Computed values

Q: What does DFT (PBEsol) give for Pd$_3$Ni$_2$Pt$_4$ (#71)?
A: The atomic volume is 14.0 Å³ per atom.

Task: estimate the MACE-MPA-0 (machine-learned potential) result for anatase (titanium dioxide) (under uniaxial strain of -1% in the [100] direction).
Answer: atomic volume 11.8 Å³ per atom
Experiment gives unstrained TiO2 (I41/amd) a volume of 11.17 Å³/atom (diffraction).

Q: What does DFT (r2SCAN) give for Ge9Si (I-4)?
A: The atomic volume is 22.5 Å³ per atom.

Q: What does DFT (PBEsol) give for Pt$_5$Cr (#123)?
A: The atomic volume is 14.4 Å³ per atom.

Q: What does DFT (r2SCAN) give for Al$_4$CoRu$_3$ (#139) (+0.5% (110) biaxial strain)?
A: The atomic volume is 12.9 Å³ per atom.

Q: What does DFT (r2SCAN) give for Sr2NdRuO6 (Fm-3m) (remark: doubtful)?
A: The atomic volume is 14.5 Å³ per atom.

Task: estimate the PET-OMat-S (machine-learned potential) result for NiLa$_2$Sb (#62) (under uniaxial strain of +2% in the [001] direction).
Answer: atomic volume 28.1 Å³ per atom

Q: What does rVV10 give for C$_2$N$_2$Se$_3$ (#62)?
A: The atomic volume is 21.1 Å³ per atom.
As measured, it has a volume of 21.32 Å³/atom (125 K, diffraction).